First-principles data

* Cd1 Se2 Zn1 (P-4m2): LDA calculated smallest valence-to-conduction band gap at the same k-point 0.702 eV [measured: Cd1 Se2 Zn1 (alloy, F-43m): band gap 2.1 eV (experimental value quoted from Adachi's 2009 compilation)]
* F6 Pd1 Ru1 (R-3), (0001) biaxial strain, ε_∥ = +1%, ε_⊥ = 0: SevenNet-0 (machine-learned potential) strain energy E_s 0.192 meV atom⁻¹, mean biaxial stress (tension positive) 0.212 GPa
* AgGaGe5 (P4/mmm): r²SCAN mean atomic volume 19.4 A^3/atom
* Ba1 Cu2 P4 (Fddd), lattice parameters set to BaAu₂P₄ values: GGA-PBEsol lowest zone-centre optic mode frequency (negative when imaginary) -26.98 cm-1
* Ga1 Ti1 W2 (P4/mmm): r2SCAN+SOC DOS near E_F (about ±0.2 eV) 0.458 states/eV per atom, mean carrier speed at the Fermi energy 4.902 10⁵ m/s
* D0a TiCu₃, uniaxial strain ∥ [100]: -1.5%, transverse dimensions constant: r²SCAN ⟨d_NN⟩ 2.515 Å, min. Ti–1NN distance 2.554 Å, distance from Ti to its farthest first-shell neighbor 2.695 Å
* Ag1 Pt2 Zn1 (I-4m2): r²SCAN DOS near E_F (about ±0.2 eV) 0.495 states/eV per atom, mean carrier speed at the Fermi energy 5.122 10⁵ m/s, direction-averaged ω_p 5.390 eV, ab-plane unscreened plasma frequency 4.903 eV, intraband plasma frequency ω_p (E ∥ c) 6.250 eV, direction-averaged ρλ 11.32 10⁻¹⁶ Ω m²
* Nb1 Ru2 Ta5 (I4/mmm): r2SCAN+SOC DOS near E_F (about ±0.4 eV) 0.519 states/eV per atom, enthalpy of mixing ΔH_mix from the P4/mmm end members Ta₃Ru and Nb₃Ru -8.353 meV atom⁻¹
* NaAlSe2 (I4/mcm): r2SCAN+SOC mean atomic volume 23.1 A^3/atom [measured: NaAlSe2 (C2/c): volume 24.88 Å³/atom (diffraction)]
* Ga4 O8 Si1 (C2/m), (001) biaxial strain, ε_∥ = +4.5%, ε_⊥ = 0: r2SCAN+D4 mean electronic dielectric constant ε_∞ 3.632, n_∞ (orientational average) 1.906
* MoO₃ (molybdenum trioxide) (R-3c): LDA (remark: doubtful: it includes the strain energy of another functional's geometry) formation enthalpy -2.21 eV per atom [measured: MoO3 (orthorhombic MoO3 type, Pnma): formation enthalpy -180.3 kcal/mol, or -1.955 eV/atom (298 K)]
* TiAl3-type Pd3In (I4/mmm), +0.75% uniaxial strain along [110]: GGA-PBEsol DOS near E_F (about ±0.2 eV) 0.422 states/eV per atom, mean carrier speed at the Fermi energy 6.205 10⁵ m/s, strain energy E_s 0.291 meV atom⁻¹, applied uniaxial stress (σ > 0 for tension) 0.841 GPa
* Ca1 Ir1 N1 (P4₂/mmc): r2SCAN+SOC formation enthalpy -0.74 eV per atom
* O1 Pt4 S2 Se1 Te4 (Cm): LDA (remark: doubtful: it includes the strain energy of another functional's geometry) formation enthalpy -0.39 eV per atom
* Fe2 Mn2 Ni1 Pd1 (P2/m): vdW-DF-cx magnetic moment 2.21 μB/atom
* Cd4 S7 Se1 Zn4 (P3m1), lattice parameters set to Mg₄Zn₄S₇Se values: HSE06 calculated smallest valence-to-conduction band gap at the same k-point 1.958 eV
* Al1 N2 W1 (P3m1): HSE06 calculated energy gap 0.00 eV
* In1 Mg2 N1 (R-3m): LDA DOS near E_F (about ±0.2 eV) 0.251 states/eV per atom, mean carrier speed at the Fermi energy 5.978 10⁵ m/s
* InTaO₄ (indium tantalate) (Cmmm): AM05 mean atomic volume 12.4 A^3/atom [measured: InTaO4 (P2/c): volume 11.98 Å³/atom (diffraction)]
* As1 Ga2 N1 (R3m), pressurized to 3 GPa: HSE06 calculated energy gap 0.00 eV
* Li2 Se4 Sn1 Th1 (P2/m), biaxially strained by -1% in the (001) plane: GGA-PBEsol mean atomic volume 23.7 A^3/atom
* Sr2OIBr (Ima2): r2SCAN+D3(BJ) (remark: doubtful: it includes the strain energy of another functional's geometry) formation enthalpy -2.70 eV per atom
* CsCl-type PdIn, biaxially strained by +2% in the (111) plane: M06-SX mean atomic volume 18.1 A^3/atom
* Al1 As1 In2 P2 (I-4m2), biaxially strained by +0.8% in the (001) plane: GGA-PBEsol strain energy E_s 0.883 meV atom⁻¹, mean biaxial stress (tension positive) 0.731 GPa